Calculated properties

At the HSE06 level, Ba3Ge2O4Te3 (R3m) shows a calculated bandgap of 2.38 eV. Experimentally, it has a band gap of 2.08 eV (trigonal).

According to r²SCAN, PbYCuTe2Se (Cmcm) has a calculated bandgap of 1.30 eV.

At the PBE level, LaPdSn (P-62m) shows a calculated bandgap of 0.00 eV.

At the DD-r2SCANH with spin-orbit coupling level, CsGeICl2 (Cm) shows a calculated bandgap of 1.75 eV.

At the HSE06 level, Sr3YSbTe3 (P4/mmm) shows a calculated bandgap of 0.71 eV.

According to HSE06, MnSbS2Cl (Pnma) has a calculated bandgap of 2.55 eV.

According to HSE06+D3, Ba11Sb3Te5F21 (P3m1) has a calculated bandgap of 0.62 eV.

At the HSE06 level, LiAcSbH (P3m1) shows a calculated bandgap of 1.91 eV.

According to DD-RSH-CAM with spin-orbit coupling, Hg3In2Se5I2 (P1) has a calculated bandgap of 1.65 eV.

According to HSE06, CsSnIBr2 (Pmc21) has a calculated bandgap of 0.93 eV. In the lab, CsSnIBr2 (alloy, Pm-3m) shows a band gap of 1.62 eV (diffuse reflectance).

According to HSE06, Tl2HgGeS4 (I-42m) has a calculated bandgap of 1.55 eV.

At the HSE06 level, RbBa2SbS5 (I4/mcm) shows a calculated bandgap of 1.53 eV.

At the HSE06 level, matlockite-type BaClF (P4/nmm) shows a calculated bandgap of 6.81 eV.

According to r2SCAN+rVV10, Sr2Pt (Fm-3m) has a calculated bandgap of 0.00 eV.

According to HSE06, TlAsSe2 (Cm) has a calculated bandgap of 0.49 eV.

At the r²SCAN level, RaTa2N4 (I4/mmm) shows a calculated bandgap of 0.64 eV.